- AlB2-type TiB2: LAK volume per atom 8.7 Å³/atom [lab value: volume 8.59 Å³/atom (diffraction)]
- Pb3V2O7 (I4/mmm): PBE volume per atom 13.2 Å³/atom